First-principles data

When an ultrathin sheet of ordered Zr₀.₅Ti₀.₅Te₂ is calculated with WC, the electronic density of states near the Fermi level (within about 0.2 eV) is 0.419 states/eV per atom.
When Y₄AsO₄Cl (No. 10) (-1% [010] uniaxial strain) is calculated with PBE0@PBE, the calculated electronic band gap is 2.42 eV.
When Pb₂ZrTiO₆ (No. 123) is calculated with DFT (PBEsol) (remark: without LO-TO splitting), the highest-frequency Γ mode without LO–TO splitting is 792 cm⁻¹.
We ran DFT (PBE) on Y4Fe9Si5 (R3m) and found that its calculated E_CBM − E_VBM over the mesh k-points only (may exceed the true E_g, taken as 0 if below 0.1 eV) is 0.00 eV.
When CdS (phase not stated) is measured, the hole mass is 0.8 m_e (weighted average). We ran DFT-LDA on zinc-blende CdS and found that its directionally averaged hole effective mass (harmonic mean) is 0.235 m₀.
When ordered Ta₀.₄Nb₀.₆N (No. 187) (-0.75% equibiaxial strain in (0001)) is calculated with r2SCAN meta-GGA (remark: doubtful), the electronic density of states near the Fermi level (within about 0.2 eV) is 0.040 states/eV per atom.
We ran PBE+D3(BJ) on ordered AuCl₀.₈Br₀.₂ (No. 139) (remark: doubtful: it includes the strain energy of another functional's geometry) and found that its heat of formation is 0.14 eV per atom.
When Hf2ZrNbO8 (P2) is calculated with r2SCAN meta-GGA, the cell volume per atom is 13.8 Å3/atom.
We ran PBE+SOC on PbAlGeH (No. 156) (-1.5% [0001] uniaxial strain) (remark: doubtful) and found that its electronic density of states near the Fermi level (within about 0.2 eV) is 0.125 states/eV per atom.
We ran PET-MAD-S 1.6 (machine-learned potential) on beta-Ga₂Se₃ (No. 9) (-2.25% equibiaxial strain in (001)) and found that its strain energy per atom is 6.988 meV per atom and its average in-plane stress (tensile positive) is -2.124 GPa.
When Y₂VPO₈ (No. 119) (-3% equibiaxial strain in (001)) is calculated with B3LYP, the calculated electronic band gap is 4.87 eV.
We ran WC on ordered Ge₀.₅Si₀.₅O₂ (No. 65) and found that its directionally averaged hole effective mass (harmonic mean) is 1.263 m₀.
In experiments on unstrained CsCdCl3 (Pm-3m), the volume is 28.12 Å³/atom (diffraction). When cubic CsCdCl3 (Pm-3m) (-3% biaxial strain in the (001) plane) is calculated with DFT (PBE), the cell volume per atom is 29.1 Å3/atom.
We ran PET-OMat-S (machine-learned potential) on Ta₂O₅ (No. 12) (+1% equibiaxial strain in (100)) and found that its strain energy per atom is 1.661 meV per atom and its average in-plane stress (tensile positive) is 1.350 GPa.
When rock-salt YAs is calculated with DFT (PBE) (remark: without LO-TO splitting), the highest-frequency Γ mode without LO–TO splitting is 177 cm⁻¹.
We ran DFT-LDA on GeZr₂SiO₈ (No. 82) and found that its calculated lowest direct band-gap energy E_dir is 4.106 eV.